## ordered MoSe0.5S1.5, two-dimensional (2D) nanosheet
HSE06@PBE results
calculated E_gap: 2.30 eV

## HfZrO4 (space group P-4m2), at 3 GPa
DFT-PBEsol results
calculated E_gap: 4.21 eV

## RhCoAl2 (space group P4/mmm), +0.75% uniaxial strain along [100]
DFT-PBE results
calculated E_gap: 0.00 eV

## CdGa2S4 (space group Fd-3m)
DFT-PBEsol results
calculated E_gap: 1.41 eV
measured: CdGa2S4 (I-4): band gap 3.44 eV

## AlGaN2 (space group P4/mmm)
HSEsol results
calculated E_gap: 2.40 eV

## Li2NbO6Ta (space group R-3), under 4 GPa
HSE06@PBE results
calculated E_gap: 4.90 eV

## α-quartz SiO2 (space group P3221)
DFT-PBEsol results
calculated E_gap: 5.72 eV
measured: band gap 9.0 eV (quartz, approximate)

## B2AsSb (space group P-4m2)
HSE06@PBE results
calculated E_gap: 1.40 eV

## ZrO2 (space group P42/nmc), +1% uniaxial strain along [110]
GW (G0W0 from PBE) results
calculated E_gap: 5.41 eV
measured: unstrained ZrO2 (tetragonal, P42/nmc): band gap 5.8 eV

## Ni4InBi (space group P-6m2)
DFT-r2SCAN results
calculated E_gap: 0.00 eV

## Pb2SnCd2Te5 (space group R3m)
B3LYP results
calculated E_gap: 0.39 eV

## η-AuSn4 (space group Ccce), biaxially strained by -2.25% in the (001) plane, cell otherwise fixed
DFT-PBEsol results
calculated E_gap: 0.00 eV

## HfRu8Sc3 (space group R3m)
DFT (LDA) results
calculated E_gap: 0.00 eV

## Ag6BiSbO8 (space group P2), on the lattice of Na6BiSbO8
DFT-PBE results
calculated E_gap: 0.00 eV

## Bi2Se2Te, two-dimensional (2D) nanosheet, +0.8% in-plane biaxial strain
HSE06@PBE results
calculated E_gap: 1.64 eV

## BaO6SrZr2 (space group Amm2), biaxially strained by +4.5% in the (001) plane
HSE06@PBE results
calculated E_gap: 4.58 eV